Simulation summary

With GW (G₀W₀@PBE), we obtain for monoclinic SnGeSi2O8 [Pm] (-2% biaxial strain in the (010) plane) a computed VBM–CBM gap of 4.41 eV.

Calculations on monoclinic W4S3Se5 [Cm] (+0.75% biaxial strain in the (100) plane) with PBE+D3(BJ) yield a harmonic average of the effective mass of holes over crystal directions of 0.712 mₑ, an energy relative to the unstrained structure of 1.592 meV per atom and a direction-averaged in-plane stress σ_ip (positive for tension) of 1.872 GPa.

With vdW-DF-C09, we obtain for a nanosheet of WSSe (+2% uniaxial strain along a shortest lattice vector) an E_vac − E_CBM of 3.82 eV.

Calculations on GaAl2Sb3 [Cc] with r2SCAN0 yield a computed VBM–CBM gap of 2.37 eV.

Calculations on fluorite titania with PBE yield a cell volume per atom of 9.4 Å³ per atom. Experimentally, TiO2 (P42/mnm) has a volume of 10.41 Å³/atom (diffraction).

Calculations on a nanosheet of HfVS4 (+4% biaxial strain in its plane) with PBE yield a DOS within ~0.2 eV of E_F of 0.593 states/eV per atom, a spin polarisation near the Fermi level of 99.35 %, a largest local magnetic moment (spin contribution) of 1.114 μB, an energy relative to the unstrained structure of 27.75 meV per atom and an avg. in-plane σ_2D (tension > 0) of 2.997 N/m.

Calculations on gallium(III) nitride (GaN) with SCAN yield a cell volume per atom of 11.7 Å³ per atom. Experiment gives it a volume of 11.52 Å³/atom (diffraction).

Calculations on hexagonal boron phosphide (BP) [P63/mmc] (at 3 GPa) with r2SCAN yield a computed VBM–CBM gap of 0.00 eV. In experiments on BP (sphalerite) at ambient pressure, the band gap is 2.1 eV (298 K, approximate).

Calculations on Cd3SeTe2 [Imm2] with PBE yield a Voigt–Reuss–Hill shear modulus of 13.81 GPa, a Young's modulus (Voigt–Reuss–Hill average) of 36.98 GPa, a ν_VRH of 0.339, a polycrystalline longitudinal sound velocity of 3.219 km s⁻¹ and a polycrystalline transverse sound velocity of 1.589 km s⁻¹.

Calculations on trigonal MgZn2O3 [P3m1] (+0.75% biaxial strain in the (0001) plane) with PET-MAD-S 1.6 (machine-learned potential) yield a cell volume per atom of 11.9 Å³ per atom.

Calculations on cubic Nb3Pb [Pm-3n] (on the lattice of Nb3Al) with PBEsol (remark: doubtful: the average over energy may be far from the value at the Fermi level itself, and can even change the other way) yield a DOS within ~0.2 eV of E_F of 1.277 states/eV per atom.

With r2SCAN, we obtain for TiFeH2 [Pmma] (remark: doubtful: it includes the strain energy of another functional's geometry) a ΔE (vs. Cmmm phase) of -25.70 meV per atom.

Calculations on CsPbF3 [R3c] with PET-MAD-S 1.6 (machine-learned potential) yield a cell volume per atom of 22.1 Å³ per atom. Measurements on CsPbF3 (R3c) find a volume of 21.84 Å³/atom (diffraction).

With PBE0, we obtain for CdIn2Se4 [P-42m] (-1.2% uniaxial strain along [100]) a computed lowest direct bandgap of 2.469 eV. In experiments on unstrained CdIn2Se4 (P-42m), the smallest direct gap is 1.72 eV (photocurrent spectral response in a photoelectrochemical cell).

With PBEsol, we obtain for orthorhombic MgCoGeO4 [Imma] a Voigt–Reuss–Hill shear modulus of 73.69 GPa, a Young's modulus (Voigt–Reuss–Hill average) of 192.9 GPa and a largest local magnetic moment (spin contribution) of 2.306 μB.

With LDA, we obtain for 1T-vanadium ditelluride a DOS within ~0.2 eV of E_F of 0.820 states/eV per atom, an average Fermi velocity of 3.082 10⁵ m/s, a spin polarisation near the Fermi level of 0.16 % and a largest local magnetic moment (spin contribution) of 0.247 μB.

With vdW-DF-C09, we obtain for SbVTe4 [Pmn21] (-2% biaxial strain in the (001) plane) a computed VBM–CBM gap of 0.00 eV.

Calculations on bismoclite (bismuthyl chloride) (at 6 GPa) with PBE+D3(BJ) yield a cell volume per atom of 17.2 Å³ per atom. In the lab, BiOCl (P4/nmm) at ambient pressure shows a volume of 18.49 Å³/atom (293 K, diffraction).

With r2SCAN, we obtain for alpha-Zr [P63/mmc] (-2.4% biaxial strain in the (0001) plane) (remark: doubtful) an energy relative to the unstrained structure of 15.09 meV per atom.

Calculations on orthorhombic Ge5Si9 [Imm2] with PBEsol yield a cell parameter a of 3.902 angstrom, a cell length b of 3.903 angstrom, a c lattice constant of 38.50 angstrom, a density ρ of 3.489 g cm⁻³, a mean nearest-neighbour distance of 2.380 angstrom and a shortest Ge nearest-neighbour distance of 2.394 angstrom.

With PBE, we obtain for TlInAs2 [P4/mmm] a cell volume per atom of 26.6 Å³ per atom.

With AM05, we obtain for Ga3PAs2 [Cm] (Cm order) (remark: doubtful: it includes the strain energy of another functional's geometry) a formation energy per atom of -0.34 eV atom⁻¹.

Calculations on rhombohedral Mg2GeSnO6 [R3] with rigid-ion Morse (force field) yield a lowest zone-centre optic mode frequency (negative when imaginary) of 179.6 1/cm.

With r2SCAN, we obtain for hexagonal NaMgP [P63mc] a cell volume per atom of 24.8 Å³ per atom.

With PBEsol, we obtain for monoclinic Sc2TaNbO8 [P2] a Voigt–Reuss–Hill shear modulus of 70.09 GPa and a Young's modulus (Voigt–Reuss–Hill average) of 186.0 GPa.

With PBE+D3(BJ), we obtain for hexagonal WMoP2I2 [P-6m2] (at 6 GPa) a ΔV/V_0 of -6.043 %.

Calculations on a nanosheet of BiSbSeTe2 with PBE yield an E_vac − E_CBM of 4.49 eV.

Calculations on B2 HfPd with r2SCAN yield a computed VBM–CBM gap of 0.00 eV.

Calculations on cubic lithium bismuthide (-1.5% uniaxial strain along [111]) with PBE+D3(BJ) yield a m_e* of 0.34 mₑ.

With LDA, we obtain for rhombohedral In2GaAlSb4 [R3m] a B_0 of 50 GPa.

Calculations on L12 MnNi3 [Pm-3m] with PBEsol yield a lowest zone-centre optic mode frequency (negative when imaginary) of 223.5 1/cm.

With HSE06, we obtain for CdCu3O4 [P3m1] a magnetic moment per atom of 0.38 Bohr magnetons per atom.